Calculated properties

| Compound | Symmetry | Case | lab value | Functional | Remark | Result |
|---|---|---|---|---|---|---|
| NaCl-type NaI | - | under 2 GPa | NaI (Fm-3m) at ambient pressure: bulk modulus = 15 GPa (shock wave) | PBE | - | bulk modulus B$_{0}$ 24 GPa |
| TiS | P-6m2 | - | TiS (R-3m): volume = 14.86 Å³/atom (diffraction) | LDA | - | average volume per atom 14 Å3/atom |
| cubic Laves phase SrAl$_{2}$ | - | - | a = 8.325 Å; SrAl2 (orthorhombic, Imma): density = 3.12 g/cm³ | PBEsol | - | density 3.408 g/cc; nearest-neighbor distance averaged over all atoms 3.067 Å; a-axis length 8.203 Å; average Sr-site bond length (16 nearest neighbors) 3.438 Å |
| TaTiMo | P3m1, trigonal | - | - | EAM (force field) | - | single-crystal elastic constant C44 55.24 GPa; Poisson's ratio (Voigt–Reuss–Hill average) 0.318; isotropic aggregate V$_{P}$ 5.012 km s⁻¹; isotropic aggregate V$_{S}$ 2.588 km s⁻¹; elastic Debye temperature θ$_{D}$ 334.8 K |
| w-BN | P63mc | +2.25% shear strain between [11-20] and [0001] | - | non-SCC DFTB (tight binding) | - | direction-averaged hole mass m$_{h}$ (harmonic mean) 0.799 m_e; total energy per atom referenced to zero strain 2.825 meV atom⁻¹; shear stress component 6.312 GPa |
| AuAg$_{2}$Sn | P-6m2, hexagonal | - | - | PBEsol | - | average volume per atom 19 Å3/atom |
| NaMgGe | P4/nmm, tetragonal | - | - | r2SCAN | doubtful | mean density of states in a window of roughly ±0.2 eV centred on E$_{F}$ 0.461 states/eV per atom |
| PdTe2 | P-3m1 | - | plasma energy = 4.5 eV (roughly, in the basal plane, at a low temperature, from the optical conductivity's spectral weight, on a single crystal), plasma energy = 4.5 eV (in the basal plane, 10 K, infrared reflectivity) | r2SCAN | - | mean density of states in a window of roughly ±0.2 eV centred on E$_{F}$ 0.454 states/eV per atom; ⟨v$_{F}$⟩ 6.499 10⁵ m/s; intraband plasma frequency ω$_{p}$ (isotropic average) 5.288 eV; in-plane Drude plasma frequency 5.424 eV; intraband plasma frequency ω$_{p}$ (E ∥ c) 5.003 eV; direction-averaged resistivity scaling figure of merit (ρ$_{0λ}$) 14.22 10⁻¹⁶ Ω m² |
| OsSe2 | P42/mnm | - | - | r2SCAN | - | theoretical energy band gap 0.0 eV |
| hcp Mg | P6$_{3}$/mmc, hexagonal | under biaxial strain of +1.5% in the (0001) plane | - | PBE | - | lowest zone-center optical phonon frequency (negative if imaginary) 156.6 cm^-1 |
| fluorite CdF$_{2}$ | - | - | volume = 13.03 Å³/atom (diffraction) | optB88-vdW | - | average volume per atom 14 Å3/atom |
| spinel MgAl$_{2}$Se$_{4}$ | - | - | - | PBEsol | - | lowest zone-center optical phonon frequency (negative if imaginary) 81.75 cm^-1; direction-averaged optical dielectric constant 6.946; directionally averaged lattice thermal conductivity κ$_{L}$ at 300 K 6.949 W/(m·K); directionally averaged lattice thermal conductivity at 300 K without isotope scattering 7.098 W/(m·K); isotropically averaged refractive index n(λ → ∞) 2.635; double refraction (n$_{e}$ − n$_{o}$) 0.000 |
| LaIn$_{3}$ | Pm-3m, cubic | - | - | PBE+D3(BJ) | doubtful | ⟨v$_{F}$⟩ 5.801 10⁵ m/s |
| TiRhNiAl | P4mm, tetragonal | - | - | PBEsol | without LO-TO splitting | highest Γ-point phonon frequency 363 cm^-1 |
| TiNbC | P3m1, trigonal | - | - | revPBE | - | average volume per atom 14 Å3/atom |
| Heusler ScCu$_{2}$In | - | - | - | LDA | - | bulk modulus B$_{0}$ 124 GPa |